AlGaIn2O6 in No. 146 by GLLB-SC => theoretical minimum vertical band gap 4.038 eV
WS2 (tungsten disulfide) in No. 194, +1.6% biaxial strain in the (0001) plane, other dimensions held by GFN1-xTB (tight binding) => theoretical minimum vertical band gap 1.897 eV; vs experimental value: unstrained WS2 (P63/mmc): smallest direct gap 2.0 eV (300 K, A exciton transition energy, exciton binding not added)
Hf3O8Ti in No. 121 by B3LYP => theoretical minimum vertical band gap 5.364 eV
rutile germania by HSE06@PBE => theoretical minimum vertical band gap 3.760 eV; vs experimental value: band gap 4.68 eV (rutile)
Al2AsSb in No. 156, -2% biaxial strain in the (0001) plane by HSE06@PBE => theoretical minimum vertical band gap 1.175 eV
SnS2, sheet, +4% uniaxial strain along a shortest lattice vector, other dimensions held by DFT (PBE) => theoretical minimum vertical band gap 1.729 eV
O4SiSn in No. 65, +1.6% uniaxial strain along [100], other dimensions held by PBE+D3 => theoretical minimum vertical band gap 1.324 eV
Zn2SeTe in P3m1 by HSE06@PBE => theoretical minimum vertical band gap 1.361 eV; vs experimental value: ZnSe0.5Te0.5 (alloy, F-43m): band gap 2.3 eV
Ga2GeO7Si in No. 8 by DFT (PBEsol) => theoretical minimum vertical band gap 3.134 eV
M'-type yttrium tantalate, started as Pc by GW (G0W0 from PBE) => theoretical minimum vertical band gap 6.171 eV; vs experimental value: YTaO4 (C2/c): band gap 5.0 eV (transmittance)
SnC (tin carbide) in No. 186 by DFT (r2SCAN) => theoretical minimum vertical band gap 1.038 eV
La2TaSbO8 in Cm, +2% biaxial strain in the (010) plane, other dimensions held by DFT (r2SCAN) => theoretical minimum vertical band gap 3.990 eV
B1 barium sulfide by HSEsol => theoretical minimum vertical band gap 3.142 eV; vs experimental value: smallest direct gap 3.94 eV (NaCl type, single crystal, 2 K, direct gap at X point)
alpha-germanium selenide, +0.75% uniaxial strain along [001] by r²SCAN+rVV10 => theoretical minimum vertical band gap 1.008 eV; vs experimental value: unstrained GeSe (Pnma): smallest direct gap 1.15 eV (single crystal, room-temperature absorption)
β-silicon nitride, +1.5% biaxial strain in the (0001) plane, other dimensions held by HSE06@PBE => theoretical minimum vertical band gap 5.968 eV; vs experimental value: unstrained Si3N4 (Fd-3m): band gap 5.05 eV
CdZnTe2 in Pmn21, +2% biaxial strain in the (001) plane by PBE+D3 => theoretical minimum vertical band gap 1.027 eV
rock-salt lithium bromide in No. 225 by GW (G0W0 from LDA) => theoretical minimum vertical band gap 7.288 eV; vs experimental value: band gap 7.6 eV (NaCl structure)
Ga3NO3 in No. 166, +2% uniaxial strain along [11-20] by DFT (PBE) => theoretical minimum vertical band gap 1.552 eV
GeS8Sb2Sc2Sn in No. 21, +4.5% biaxial strain in the (001) plane, other dimensions held by DFT (PBE) => theoretical minimum vertical band gap 0.323 eV
GaAlAs2 in P3m1 by PBE0@PBE => theoretical minimum vertical band gap 1.893 eV
diamond-cubic germanium by HSEsol => theoretical minimum vertical band gap 0.276 eV
GeS (germanium monosulfide) in No. 225, on the lattice of GeSe by DFT-LDA => theoretical minimum vertical band gap 0.177 eV; vs experimental value: unstrained GeS (Pnma): smallest direct gap 1.6 eV (single crystal, room-temperature absorption)
BaCaTi2O6 in Imm2 by DFT (PBE) => theoretical minimum vertical band gap 2.354 eV
Rb6BiAs in P4/mmm, at 3 GPa by PBE+D3(BJ) => theoretical minimum vertical band gap 0.722 eV
Bi2STe2 in No. 166, +0.8% biaxial strain in the (0001) plane by hybrid DFT (HSE06) => theoretical minimum vertical band gap 0.351 eV; vs experimental value: unstrained Bi2STe2 (R-3m): band gap 0.22 eV (polycrystal, from the Seebeck coefficient against temperature)
InAl2N3 in Cm, +3% biaxial strain in the (010) plane by MS2 => theoretical minimum vertical band gap 1.333 eV
4H-silicon by DFT (PBE) => theoretical minimum vertical band gap 1.212 eV; vs experimental value: Si (phase not stated): smallest direct gap 3.4 eV (4 K)
CsF2Na in No. 166 by DFT (r2SCAN) => theoretical minimum vertical band gap 6.251 eV
O12WY6 in No. 148 by HSE06@PBE => theoretical minimum vertical band gap 5.059 eV
tetragonal hafnia, +2% biaxial strain in the (001) plane by PBE0@PBE => theoretical minimum vertical band gap 6.985 eV; vs experimental value: unstrained HfO2 (monoclinic, P21/c): smallest direct gap 5.61 eV (powder, 300 K, diffuse reflectance)
BiGa2InO6 in No. 146, +2.4% shear strain between [1-100] and [0001] by DFT (PBEsol) => theoretical minimum vertical band gap 2.317 eV
TlCu2TaS4 in Ama2, +2.4% biaxial strain in the (001) plane, other dimensions held by DFT (PBEsol) => theoretical minimum vertical band gap 1.753 eV